Within RPBE, AuCuSn$_8$(010) [C222] (11.8 Å film) is found to have a calculated E$_{gap}$ of 0.0 eV.

NaYS2 [R-3m] was studied in optB88-vdW, where its calculated E$_{gap}$ equals 2.4 eV. Experimentally, NaYS2 (R-3m) has a band gap of 4.01 eV (doped, band edge in photoluminescence excitation).